DFT results

- tetragonal GeO in P4/nmm, tetragonal, at 0.5 GPa: rev-vdW-DF2 (remark: without LO-TO splitting) highest zone-center phonon frequency 476 cm-1
- trigonal ordered MoSe1.5Te0.5 in P-3m1, trigonal: PBE+D3(BJ) (remark: without LO-TO splitting) highest zone-center phonon frequency 344 cm-1
- Hg3Se2Te in P3m1: Stillinger-Weber (force field) (remark: without LO-TO splitting) highest zone-center phonon frequency 211 cm-1
- orthorhombic SnSeO4 in Pnma, orthorhombic: MACE-MPA-0 (machine-learned potential) (remark: without LO-TO splitting) highest zone-center phonon frequency 843 cm-1
- beta-quartz SiO2, +4.5% biaxial (0001) strain at constant perpendicular cell length: PET-OMat-S (machine-learned potential) (remark: without LO-TO splitting) highest zone-center phonon frequency 1054 cm-1; vs experimental value: unstrained SiO2 (rutile (stishovite), P42/mnm): highest zone-centre phonon 967 cm⁻¹ (Raman scattering)
- TaMo in Pm-3m: SevenNet-l3i5 (machine-learned potential) (remark: without LO-TO splitting) highest zone-center phonon frequency 158 cm-1
- Zn2SeTe in P3m1, -0.75% biaxial strain in the (11-20) plane: GGA-PBE (remark: without LO-TO splitting) highest zone-center phonon frequency 202 cm-1
- hexagonal Li3P in P63/mmc, hexagonal, (11-20)-plane biaxial strain: -0.5%: MACE-MPA-0+D3(BJ) (machine-learned potential) (remark: without LO-TO splitting) highest zone-center phonon frequency 506 cm-1
- trigonal In2Zn3Te6 in P3m1, trigonal: PBEsol+D4 (remark: without LO-TO splitting) highest zone-center phonon frequency 211 cm-1
- tetragonal ordered Ge0.25Si0.75 in P-4m2, tetragonal, +2% biaxial (100) strain at constant perpendicular cell length: Tersoff (force field) (remark: without LO-TO splitting) highest zone-center phonon frequency 495 cm-1; vs experimental value: Ge0.25Si0.75 (diamond-type random alloy, Fd-3m): highest zone-centre phonon 502 cm⁻¹ (film, 300 K, Raman scattering)
- C15 Ni2Hf in Fd-3m, cubic: GGA-PBEsol (remark: without LO-TO splitting) highest zone-center phonon frequency 360 cm-1
- MgS in P63mc: r²SCAN (remark: without LO-TO splitting) highest zone-center phonon frequency 402 cm-1; vs experimental value: MgS (Fm-3m): highest zone-centre phonon 240 cm⁻¹ (infrared spectroscopy)
- hexagonal Bi4Co6Li in P-6m2, hexagonal: MACE-MPA-0 (machine-learned potential) (remark: without LO-TO splitting) highest zone-center phonon frequency 259 cm-1
- HfNBr, sheet, +2% biaxial strain in its plane: GGA-PBEsol (remark: without LO-TO splitting) highest zone-center phonon frequency 632 cm-1
- Cu2GaAlO4 in P-3m1, +3% biaxial strain in the (0001) plane: PBEsol+D3 (remark: without LO-TO splitting) highest zone-center phonon frequency 775 cm-1
- monoclinic ordered Ba0.5Ca0.5Sb2 in Pm, monoclinic: PET-OMAD-S (machine-learned potential) (remark: without LO-TO splitting) highest zone-center phonon frequency 187 cm-1
- MoTe2, two-dimensional structure, both in-plane lattice constants changed by +0.5%: LDA (remark: without LO-TO splitting) highest zone-center phonon frequency 299 cm-1
- CsCl-type RuSi in Pm-3m: GGA-PBEsol (remark: without LO-TO splitting) highest zone-center phonon frequency 238 cm-1
- tetragonal Cu6AgCo in P4/mmm, tetragonal: EAM (force field) (remark: without LO-TO splitting) highest zone-center phonon frequency 259 cm-1
- hexagonal ordered W0.5Mo0.5Se2 in P-6m2, hexagonal, +3% biaxial (0001) strain at constant perpendicular cell length: PBE+D3(BJ) (remark: without LO-TO splitting) highest zone-center phonon frequency 340 cm-1
- rhombohedral Ru2BiAsO6 in R3, rhombohedral: MACE-MPA-0 (machine-learned potential) (remark: doubtful: it relaxed to a cell whose proportions differ from the given one's by over 8%; without LO-TO splitting) highest zone-center phonon frequency 519 cm-1
- NaScMn2O6 in I-42m: MACE-MPA-0 (machine-learned potential) (remark: not the ground state; without LO-TO splitting) highest zone-center phonon frequency 621 cm-1
- cubic In3BaNaP4 in P-43m, cubic: MACE-MPA-0+D3(BJ) (machine-learned potential) (remark: without LO-TO splitting) highest zone-center phonon frequency 368 cm-1
- HfN in P63/mmc, at 15 GPa: GGA-PBEsol (remark: without LO-TO splitting) highest zone-center phonon frequency 719 cm-1
- RuSe2 in Pnnm, -2.4% uniaxial strain along [010], other dimensions held: GGA-PBEsol (remark: without LO-TO splitting) highest zone-center phonon frequency 308 cm-1
- B2 RuTi: GGA-PBE (remark: without LO-TO splitting) highest zone-center phonon frequency 218 cm-1
- TiPBr in P-6m2, -0.75% biaxial strain in the (0001) plane: rVV10 (remark: without LO-TO splitting) highest zone-center phonon frequency 427 cm-1
- trigonal ordered WSe1.25Te0.75 in P3m1, trigonal: SevenNet-0+D3(BJ) (machine-learned potential) (remark: without LO-TO splitting) highest zone-center phonon frequency 297 cm-1
- orthorhombic Co2Fe4Mn in Fmm2, orthorhombic: MACE-MPA-0 (machine-learned potential) (remark: without LO-TO splitting) highest zone-center phonon frequency 268 cm-1
- alpha-WSi2, ε_[001] = -3.6%, uniaxial: PET-MAD-S 1.6 (machine-learned potential) (remark: without LO-TO splitting) highest zone-center phonon frequency 496 cm-1; vs experimental value: WSi2 (I4/mmm): highest zone-centre phonon 450 cm⁻¹ (film, Raman scattering)
- tetragonal MgKSb in P4/nmm, tetragonal: GGA-PBE (remark: without LO-TO splitting) highest zone-center phonon frequency 258 cm-1
- m-HfO2: GGA-PBEsol (remark: without LO-TO splitting) highest zone-center phonon frequency 756 cm-1; vs experimental value: highest zone-centre phonon 774 cm⁻¹ (monoclinic, highest Raman-active mode, Raman spectroscopy)